First-principles data

BSb in P-6m2 | HSE06@PBE (remark: doubtful: the step to a band edge, which was taken from another method's bands, may not hold here) | calculated band gap: 0.28 eV
Ga3Al5N3As5 in Cm, (100) biaxial strain, ε∥ = +1.5%, ε⊥ = 0 | DFT-PBEsol | energy relative to the unstrained cell: 4.625 meV/atom | mean in-plane stress, positive in tension: 2.642 GPa
YSc2In3N6 in Cm, (001)-plane biaxial strain: +2.4% | DFT-PBE | mean electron effective mass: 0.18 m_e
Cd2SSe in P-4m2, +3% biaxial strain in the (001) plane, other dimensions held | HSE06@PBE | calculated smallest direct gap: 1.479 eV
RbAsF6 in R-3 | DFT-PBE (remark: doubtful) | lattice constant a: 5.733 Å | lattice constant c: 15.71 Å
PbBi2Te4 in I-4m2 | PET-OMAD-S (machine-learned potential) | lowest optical phonon at the zone centre (negative if imaginary): -65.32 cm⁻¹
Nb, pressure: 12 GPa | MEAM (force field) | volume: 16.9 Å³/atom; vs measured: Nb (Im-3m) at ambient pressure: volume = 18.56 Å³/atom (diffraction)
IrCo in R-3m, -2.4% strain applied along the [0001] axis | DFT-PBEsol | volume: 12.3 Å³/atom
Nb2W2MoS10, 2D sheet | vdW-DF-cx (remark: doubtful: it includes the strain energy of another functional's geometry) | formation energy: -1.01 eV/atom
SrAl2ZrO6 in R32 | B3LYP | calculated smallest direct gap: 5.472 eV
hexagonal Na3Sb, in the Na3Bi lattice | DFT-PBE | shear modulus (Hill average): 9.88 GPa | Young's modulus (Hill average): 24.41 GPa | elastic constant C11: 31.71 GPa | elastic constant C12: 12.14 GPa | elastic constant C13: 2.87 GPa
Mg4CBr4 in I4/mmm | PBE+D3 | volume: 19.9 Å³/atom
PbZrO3 in I4/mcm | DFT-PBEsol | mean electron effective mass: 0.29 m_e
In4NPAs2 in Cm | DFT-PBE | lattice constant a: 13.67 Å | lattice constant b: 4.128 Å | lattice constant c: 7.175 Å | density: 5.458 g/cm³ | mean distance to the nearest neighbour: 2.410 Å | β of the conventional cell: 100.5 °
Ta3Hf3C2N in P3 | DFT (LDA) | density of states within about 0.2 eV of the Fermi level: 0.640 states/eV per atom
Sr2ZnN2 in I4/mmm, (001)-plane biaxial strain: -1% | DFT-PBEsol (remark: without LO-TO splitting) | highest zone-center phonon frequency: 659 cm-1
Li3P in Fm-3m | DFT-PBEsol | density: 1.646 g/cm³ | lattice constant a: 5.935 Å; vs measured: Li3P (Na3As type, P63/mmc): density = 1.43 g/cm³ (298 K)
WMoNi2 in Pmm2, (100)-plane biaxial strain: +0.8% | DFT (LDA) | calculated band gap: 0.00 eV
LuRh3B2 in P6/mmm | DFT-PBE | calculated band gap: 0.00 eV
CdHgAsI in R3m, (11-20)-plane biaxial strain: +2.25% | DFT-PBE | energy relative to the unstrained cell: 2.870 meV/atom | mean in-plane stress, positive in tension: 0.611 GPa
In5Sn in R32 | DFT (LDA) | lowest optical phonon at the zone centre (negative if imaginary): 24.22 cm⁻¹
SiSn in R3m, (0001)-plane biaxial strain: -2% | DFT-PBEsol | hole mass (harmonic mean over directions): 0.115 m_e | energy relative to the unstrained cell: 10.11 meV/atom | mean in-plane stress, positive in tension: -3.083 GPa
YAl2 in Fd-3m, (001)-plane biaxial strain: +0.5% | DFT-PBE (remark: without LO-TO splitting) | highest zone-center phonon frequency: 377 cm-1
TaRePb2Si2 in C2/m | SevenNet-l3i5 (machine-learned potential) | bulk modulus: 129 GPa
Co22TlC6 in Fm-3m | DFT-PBE | formation energy: 0.24 eV/atom
ZnCl2, 2D sheet, +1% in-plane biaxial strain | DFT-PBE | lowest optical phonon at the zone centre (negative if imaginary): 110.0 cm⁻¹
Pd3Ni3GeSi2 in P-6 | DFT-r2SCAN | density of states within about 0.2 eV of the Fermi level: 0.249 states/eV per atom
FePtAuNi in Pmmm | PW91 (remark: not the ground state) | net magnetic moment: 1.06 μB/atom
Fe5Co2Pd2Pt in Amm2 | EAM (force field) (remark: doubtful: it relaxed to a cell whose proportions differ from the given one's by over 8%; without LO-TO splitting) | highest zone-center phonon frequency: 306 cm-1
Ge3Si in P-4m2 | vdW-DF | lowest optical phonon at the zone centre (negative if imaginary): 81.41 cm⁻¹
GaAlNAs in R3m | DFT-PBEsol | volume: 16.5 Å³/atom
YSc2N3 in P4/mmm, (100)-plane biaxial strain: -0.75% | DFT-PBEsol | lattice constant c: 13.68 Å | density: 5.042 g/cm³ | mean distance to the nearest neighbour: 2.237 Å | shortest distance from Sc to its first shell of neighbours: 2.164 Å | longest distance from Sc to its first shell of neighbours: 2.349 Å | strain normal to the (100) plane: 0.387 %